Q: What does HSE06 give for AlNb in Cmcm, No. 63 (remark: doubtful: it includes the strain energy of another functional's geometry)?
A: The E_f is -0.35 eV per atom.

Q: What does HSE06 give for Zn3Cd2In2S8 in F222 (-3.6% biaxial strain in the (001) plane, other dimensions held)?
A: The softest optical mode frequency at q = 0 (negative if unstable) is 37.15 cm⁻¹.

Task: estimate the B3LYP result for MgLa2ZrO6 in R-3 (on the lattice of MgLa2TiO6).
Answer: softest optical mode frequency at q = 0 (negative if unstable) -52.60 cm⁻¹

Task: estimate the HISS result for CuPd2In in Fm-3m.
Answer: softest optical mode frequency at q = 0 (negative if unstable) 129.2 cm⁻¹

Task: estimate the PBEsol result for ZnIrTaMg in F4̄3m, No. 216.
Answer: modulus of rigidity (Hill average) 62.69 GPa, Young's modulus E in the Hill approximation 168.3 GPa, elastic stiffness constant C11 213.9 GPa, elastic stiffness constant C12 159.9 GPa, elastic stiffness constant C44 108.9 GPa and isotropic Poisson ratio (VRH) 0.342

Task: estimate the PBEsol+DMFT result for NiSe₂ in P3̄m1, No. 164.
Answer: maximum PM-phase persistent d-shell moment 0.078 Bohr magnetons, largest unscreened (instantaneous) d-shell local moment 1.083 Bohr magnetons and effective mass enhancement 1.150

Task: estimate the HSE06+D3(BJ) result for ordered SnS₀.₅Te₁.₅ in Cm, No. 8.
Answer: E_f -0.14 eV per atom

Task: estimate the HSE06 result for ordered In₀.₅Ga₀.₅Sb₀.₂₅As₀.₇₅ in P4mm, No. 99.
Answer: volume per atom 22.6 Å³ per atom

Task: estimate the rSCAN result for Tl₂CsI₃ in P3̄m1, No. 164.
Answer: conduction-band effective mass 0.42 m_0

Q: What does PBEsol give for CaH4O2BrCl in Imm2?
A: The conduction-band effective mass is 0.46 m_0.

Task: estimate the PBEsol result for SrLi₄Sb₂ in R3̄m, No. 166.
Answer: conduction-band effective mass 0.35 m_0

Q: What does GFN1-xTB (tight binding) give for 2H-GaAs (+3% biaxial strain parallel to (112̄0))?
A: The strain energy per atom is 14.90 meV/atom and the mean in-plane stress σ∥ (positive = tensile) is 3.205 GPa.

Q: What does r2SCAN give for CuPt₂Ta in Pmmm, No. 47?
A: The E_f is -0.56 eV per atom.

Task: estimate the HSE06 result for ZnO in P6₃mc, No. 186 (+1% (112̄0) biaxial strain, out-of-plane dimension fixed).
Answer: computed minimum vertical band gap 2.344 eV, strain energy per atom 2.362 meV/atom and mean in-plane stress σ∥ (positive = tensile) 3.108 GPa
Experiment gives unstrained ZnO (wurtzite, P63mc) a band gap of 3.2 eV.

Task: estimate the PBEsol result for Ag₃Ni₂La in P6/mmm, No. 191.
Answer: near-Fermi-level density of states (DOS, window half-width ≈ 0.2 eV) 0.359 states/eV per atom, modulus of rigidity (Hill average) 48.72 GPa, Young's modulus E in the Hill approximation 128.2 GPa, elastic stiffness constant C11 181.0 GPa, elastic stiffness constant C12 91.46 GPa and elastic stiffness constant C13 75.71 GPa

Q: What does PBEsol give for WMnB₄ in Immm, No. 71?
A: The E_f is -0.21 eV per atom.

Task: estimate the r2SCAN result for ordered Hf₀.₅Zr₀.₅Mo₂ in F4̄3m, No. 216 (lattice parameters set to HfZrCo₄ values).
Answer: mean nearest-neighbor separation 2.549 Å and ⟨dNN⟩ (Mo site, 6-fold coordination) 2.411 Å

Task: estimate the r2SCAN result for SnPb₅S₂Te₄ in Pm, No. 6 (-3.6% biaxial strain parallel to (100)).
Answer: strain energy per atom 12.99 meV/atom and mean in-plane stress σ∥ (positive = tensile) -1.958 GPa

Q: What does MACE-MPA-0 (machine-learned potential) give for VS₂ in Pa3̄, No. 205 (remark: without LO-TO splitting)?
A: The highest Γ-point phonon frequency is 273 cm⁻¹.
Measurements on VS2 (P-3m1) find a highest zone-centre phonon of 390 cm⁻¹ (powder, 5 K, far-infrared absorption in a CsI pellet).

Q: What does HSE06+D3 give for LaSeBr in P4/nmm, No. 129?
A: The volume per atom is 27.0 Å³ per atom.

Task: estimate the PET-OMAD-S (machine-learned potential) result for Al₄Ti₂Ta in I4/mmm, No. 139 (remark: without LO-TO splitting).
Answer: highest Γ-point phonon frequency 444 cm⁻¹

Task: estimate the LDA result for VTi₃C₂Ge₂ in P3m1, No. 156.
Answer: E_f -0.83 eV per atom

Task: estimate the PET-OMAD-S (machine-learned potential) result for half-Heusler IrTiSb in F4̄3m, No. 216.
Answer: volume per atom 19.1 Å³ per atom

Task: estimate the HSE06 result for PbSn2SSe2 in P-3m1.
Answer: computed bandgap 0.00 eV

Task: estimate the r2SCAN result for ordered Sc₀.₆₂₅Al₀.₃₇₅N in R3̄m, No. 166.
Answer: E_f -1.84 eV per atom

Q: What does HSE06 give for MoBa₃O₆ in C2/m, No. 12 (-0.75% biaxial strain parallel to (001))?
A: The computed bandgap is 3.36 eV.

Q: What does r2SCAN give for ordered LiHgP₀.₅Sb₀.₅ in R3m, No. 160 (-0.5% uniaxial deformation along [11̄00]) (remark: without LO-TO splitting)?
A: The highest Γ-point phonon frequency is 294 cm⁻¹.

Q: What does r2SCAN give for Ag2VPO6 in C2/m (-2% biaxial strain in the (010) plane)?
A: The longest V–neighbour distance in the first coordination sphere is 1.690 Å and the (010) out-of-plane strain is 0.989 %.

Q: What does r2SCAN+D3(BJ) give for Bi₂OSe₂ in C2/m, No. 12?
A: The computed bandgap is 1.14 eV.

Q: What does r2SCAN give for Ga₄N₃As in P3m1, No. 156 (+3% uniaxial deformation along [11̄00])?
A: The near-Fermi-level density of states (DOS, window half-width ≈ 0.2 eV) is 0.072 states/eV per atom, the strain energy per atom is 6.821 meV/atom and the longitudinal stress in uniaxial tension (+) or compression (−) is 5.543 GPa.

Task: estimate the CHGNet 0.3.0 (machine-learned potential) result for SrNiSi in P4/nmm (+1% biaxial strain in the (001) plane) (remark: doubtful: it relaxed to a cell whose proportions differ from the given one's by over 8%).
Answer: softest optical mode frequency at q = 0 (negative if unstable) -102.6 cm⁻¹

Q: What does r2SCAN give for PtCs₂Cl₂Br₂ in Pmm2, No. 25 (-1% biaxial strain parallel to (001)) (remark: without LO-TO splitting)?
A: The highest Γ-point phonon frequency is 302 cm⁻¹.